DFT (PBE) run on Sc₂H₃P₃O₉ in P6₃/m, no. 176, -0.75% (0001) biaxial strain finished: energy relative to the unstrained structure = 0.116 meV atom⁻¹, mean in-plane stress (negative in compression) = -0.260 GPa
DFT-LDA run on BaPbZr2O6 in Pmm2 (remark: doubtful) finished: orientationally averaged effective hole mass (harmonic average) = 1.633 m_e
DFT (PBE) run on Na₂LiCo₃O₆ in C2/m, no. 12 (remark: doubtful) finished: computed bandgap energy = 0.85 eV
DFT (PBE) run on SnSiO₄ in Cc, no. 9, under uniaxial strain of -1% in the [100] direction finished: computed minimum vertical band gap = 2.873 eV
DFT (PBEsol) run on PtSnS in P2₁3, no. 198, +3.38% shear deformation between [110] and [001] (remark: doubtful) finished: m_e* = 1.50 m_e
DFT (PBEsol) run on Cd₄Zn₄Te₇Se in P3m1, no. 156 finished: m_e* = 0.07 m_e
DFT (PBEsol) run on LiNa7O4 in C2/m finished: volume = 15.2 Å^3/atom
DFT (PBE) run on Zr₂Pd₅Zn₅ in Cm, no. 8, -1.6% (001) biaxial strain finished: average DOS within approximately ±0.4 eV of the Fermi level = 0.508 states/eV per atom, energy relative to the unstrained structure = 5.343 meV atom⁻¹, mean in-plane stress (negative in compression) = -3.451 GPa
PBEsol+D3 run on moissanite-6H (silicon carbide), initial structure: P63mc (remark: doubtful: it includes the strain energy of another functional's geometry) finished: relative energy E_rel (reference: P3m1 structure) = -0.32 meV atom⁻¹
DFT (PBEsol) run on aluminum nitride (AlN) in Fm3̄m, no. 225 finished: computed minimum vertical band gap = 5.686 eV; vs measured: AlN (F-43m): smallest direct gap = 5.93 eV (film, spectroscopic ellipsometry)
HSEsol run on AgBiO₂ in R3̄m, no. 166 finished: computed minimum vertical band gap = 3.033 eV
RPBE+D3 run on BaAu₄Bi₂ in R3̄m, no. 166 (remark: doubtful: it includes the strain energy of another functional's geometry) finished: ΔE_f = -0.20 eV/atom